First-principles data

AlInN3Sc (space group P21, No. 4)
functional: GGA-PBE
volume: 13.6 Å³ per atom

Cl3CsPb (space group R3m, No. 160), biaxial ε∥ = -0.5%, (0001) plane
functional: GGA-PBEsol
volume: 35.3 Å³ per atom
observed: unstrained Cl3CsPb (Pm-3m): volume = 35.22 Å³/atom (diffraction)

Ga2Ge2Te5 (space group P-3m1, No. 164)
functional: rev-vdW-DF2
volume: 27.2 Å³ per atom

rock-salt CrN
functional: GGA-PBEsol
remark: not the ground state
volume: 8.3 Å³ per atom
observed: volume = 8.92 Å³/atom (diffraction)

BaGd (space group Pm-3m, No. 221), biaxial ε∥ = -2%, (001) plane
functional: LDA
volume: 39.2 Å³ per atom

Al2GaN4Y (space group Pm, No. 6)
functional: GGA-PBEsol
volume: 12.4 Å³ per atom

Ba2O6SnZr (space group P4/mmm, No. 123), +1.5% axial strain in the [001] direction
functional: PET-MAD-S 1.6 (machine-learned potential)
volume: 14.6 Å³ per atom

Br2NbP2W (space group P-6m2, No. 187), biaxial ε∥ = +1.6%, (0001) plane
functional: LDA
volume: 18.6 Å³ per atom

BaHfPCl (space group R3m)
functional: GGA-PBEsol
volume: 24.0 Å³ per atom

BaCaO6Zr2 (space group Pmm2, No. 25)
functional: SevenNet-l3i5 (machine-learned potential)
volume: 15.1 Å³ per atom

TiSiCO6 (space group P2)
functional: SevenNet-0+D3(BJ) (machine-learned potential)
volume: 13.5 Å³ per atom

Hf3SSe3Te4Zr (space group Cm, No. 8), +1.6% axial strain in the [010] direction
functional: PBE+D3(BJ)
volume: 26.6 Å³ per atom

CuInO (space group C2/c, No. 15), P = 5 GPa
functional: GGA-PBEsol
volume: 16.0 Å³ per atom

B2Os2Th (space group Fddd, No. 70), biaxial ε∥ = +1%, (010) plane
functional: GGA-PBEsol
volume: 15.1 Å³ per atom

Se4WZr (space group P-6m2, No. 187)
functional: PBE+D3(BJ)
volume: 22.0 Å³ per atom

Fe2SbTe (space group P-6m2, No. 187)
functional: PET-OMat-S (machine-learned potential)
volume: 18.2 Å³ per atom